Simulation summary

Task: estimate the HSE06 result for SrCaCu2As2 (P-3m1).
Answer: formation energy from the elements -0.95 eV atom⁻¹

Q: What does r²SCAN give for Au9In3Bi2Sb (R3)?
A: The formation energy from the elements is -0.06 eV atom⁻¹.

Q: What does HSE06 give for Hf3NbAg4Ge8 (I4mm) (remark: doubtful: it includes the strain energy of another functional's geometry)?
A: The formation energy from the elements is -0.28 eV atom⁻¹.

Task: estimate the optB88-vdW result for W2Mo4RuIr (Pmmm) (remark: doubtful: it includes the strain energy of another functional's geometry).
Answer: formation energy from the elements -0.01 eV atom⁻¹

Q: What does LDA give for LaIr2SnSb (P4/nmm) (remark: doubtful: it includes the strain energy of another functional's geometry)?
A: The formation energy from the elements is -0.65 eV atom⁻¹.

Task: estimate the PET-MAD-S 1.6 (machine-learned potential) result for CaAg2ZnF8 (C2/m).
Answer: formation energy from the elements -2.30 eV atom⁻¹

Q: What does r²SCAN give for Ti2CrMnO8 (Cm)?
A: The formation energy from the elements is -2.64 eV atom⁻¹.

Experiment gives KTaO3 (perovskite, Pm-3m) a formation enthalpy of -1408 kJ/mol (powder, calorimetry).
Task: estimate the MACE-MPA-0+D3(BJ) (machine-learned potential) result for KTaO3 (C2/c).
Answer: formation energy from the elements -2.77 eV atom⁻¹

Task: estimate the r²SCAN result for K4MgCdSn2 (P-6m2).
Answer: formation energy from the elements -0.24 eV atom⁻¹

Task: estimate the PBEsol+D3 result for MgZn2Se3 (I-4m2) (remark: doubtful: it includes the strain energy of another functional's geometry).
Answer: formation energy from the elements -0.77 eV atom⁻¹

Task: estimate the OFR2 result for Sr4CdInAg8Ga6 (I-42m) (remark: doubtful: it includes the strain energy of another functional's geometry).
Answer: formation energy from the elements -0.30 eV atom⁻¹

Q: What does vdW-DF-cx give for SnGe3SSe3 (Pm) (remark: doubtful: it includes the strain energy of another functional's geometry)?
A: The formation energy from the elements is -0.32 eV atom⁻¹.

Task: estimate the LDA result for monoclinic Ba2BiSbO6.
Answer: formation energy from the elements -2.46 eV atom⁻¹

Q: What does r²SCAN give for NiPtAl (Pnma)?
A: The formation energy from the elements is -0.72 eV atom⁻¹.

Q: What does OFR2 give for V4Cr3Ru (Pmmm)?
A: The formation energy from the elements is -0.19 eV atom⁻¹.

Q: What does vdW-DF-cx give for Zr3Co2PdAl3 (P-62m) (remark: doubtful: it includes the strain energy of another functional's geometry)?
A: The formation energy from the elements is -0.65 eV atom⁻¹.

Task: estimate the rMS-RPBEl result for a sheet of Sb4S3Te3 (P2/m) (1 monolayer) (remark: doubtful: it includes the strain energy of another functional's geometry).
Answer: formation energy from the elements -0.09 eV atom⁻¹

Task: estimate the r²SCAN+rVV10 result for HgZn3Se2Te2 (R3m).
Answer: formation energy from the elements -0.50 eV atom⁻¹

Task: estimate the PBEsol result for Ba2Mg2BiSbH2 (P21/m).
Answer: formation energy from the elements -0.71 eV atom⁻¹

Task: estimate the r²SCAN+D3(BJ) result for a sheet of Sn4SSe7 (Cm) (1 layer).
Answer: formation energy from the elements -0.38 eV atom⁻¹

Task: estimate the r²SCAN result for HfZr2MoC4 (C2/m) (remark: doubtful: it includes the strain energy of another functional's geometry).
Answer: formation energy from the elements -0.82 eV atom⁻¹

Task: estimate the SevenNet-0 (machine-learned potential) result for VRh (P4/mmm).
Answer: formation energy from the elements -0.37 eV atom⁻¹

Q: What does PET-OMat-S (machine-learned potential) give for Ca3Pd2Au (Cmmm)?
A: The formation energy from the elements is -0.72 eV atom⁻¹.

Q: What does PBEsol give for Y4SiSbTe2 (P2/m)?
A: The formation energy from the elements is -1.27 eV atom⁻¹.

Q: What does MACE-MPA-0 (machine-learned potential) give for Sr3Ca3Zn4Ga2 (P3m1)?
A: The formation energy from the elements is -0.28 eV atom⁻¹.

Q: What does PET-MAD-S 1.6 (machine-learned potential) give for Mo2Zn (P-3m1)?
A: The formation energy from the elements is 0.03 eV atom⁻¹.

Task: estimate the MACE-MPA-0 (machine-learned potential) result for Hf2VPt (P4/mmm).
Answer: formation energy from the elements -0.53 eV atom⁻¹

Q: What does r²SCAN give for In2ScAg2Pd (I4/mmm)?
A: The formation energy from the elements is -0.34 eV atom⁻¹.

Task: estimate the LDA result for CaPdGa2Ge (I4mm) (remark: doubtful: it includes the strain energy of another functional's geometry).
Answer: formation energy from the elements -0.64 eV atom⁻¹

Q: What does r²SCAN+D3(BJ) give for Y2Au (Pnma)?
A: The formation energy from the elements is -0.73 eV atom⁻¹.

Task: estimate the PBEsol result for Ca5AuZn4 (P4/mmm).
Answer: formation energy from the elements -0.31 eV atom⁻¹

Q: What does PBEsol give for Pt3Te2Se (R32)?
A: The formation energy from the elements is -0.16 eV atom⁻¹.